compound  symmetry  case  measured  method  remark  result
Ba4HPd4Si4  R3, rhombohedral  NM calculation  -  r2SCAN  -  crystallographic density Dx 5.95 g/cc; cohesive energy of the solid 4.25 eV/atom; density of states at the Fermi level 0.415 per eV per atom
N4YZr3(100) slab  Pm-3m, cubic  -  -  r2SCAN  -  adsorption energy E_ads of H at the r2SCAN level -0.58 eV; adsorption energy E_ads of N at the r2SCAN level -0.05 eV; difference in adsorption energies (H minus N) at the r²SCAN level -0.54 eV
CrF48Ir7Mg8  R-3, rhombohedral  -  -  HSE06  -  calculated bandgap 1.38 eV
Ca4MgO5  I4, tetragonal  -  -  DD-r2SCANH  -  bandgap difference (lowest direct − fundamental, DD-r2SCANH) 0.35 eV
K2Pd2Sb  P4/nmm  -  -  r2SCAN  -  magnetic moment 0.00 μB/atom
Al3Fe2  I4/mmm, tetragonal  -  -  PBEsol  the magnetic order is undecided  magnetic moment 0.05 μB/atom
F4MgSr  P21, monoclinic  -  volume 13.31 Å³/atom (298 K, diffraction)  r2SCAN  -  atomic volume 13.2 Å³/atom
OsV2W  Fm-3m, cubic  -  -  r2SCAN  -  G-modulus 141 GPa; Young's modulus 364 GPa
NiIrSi  F-43m  (311) surface, no spin  -  r2SCAN  -  surface energy 2.40 J/m2
sulvanite-type Cu3S4Ta(100) slab  -  -  -  r2SCAN  on (100), next to Cu and S  energy barrier for H2 dissociation from the molecularly adsorbed state (r²SCAN) 1.76 eV; Ea(H2(g) dissociative adsorption, r2SCAN) 1.039 eV; dissociative chemisorption energy of H2 with fragments on neighbouring sites at the r²SCAN level 0.83 eV; ETS(H2 dissociation, r²SCAN) 1.04 eV
DyGa4Nb2(103) slab  I4/mmm, tetragonal  -  -  r2SCAN  -  surface energy 1.75 J/m2
CdI5Rb3  I4/mcm, tetragonal  -  -  HSEsol  -  magnetic moment 0.00 μB/atom
O9Sc2V4  P-3c1, trigonal  -  -  HSE06  -  calculated lowest direct bandgap 2.51 eV
Fe5Ni2  C2/m, monoclinic  -  -  r2SCAN  -  formation enthalpy -0.04 eV/atom
AgCuGeHgTe4  I-4, tetragonal  -  -  r2SCAN  -  G-modulus 18 GPa; Young's modulus 47 GPa
O5Pb2W(310) slab  C2/m, monoclinic  -  -  r2SCAN  -  surface energy 0.35 J/m2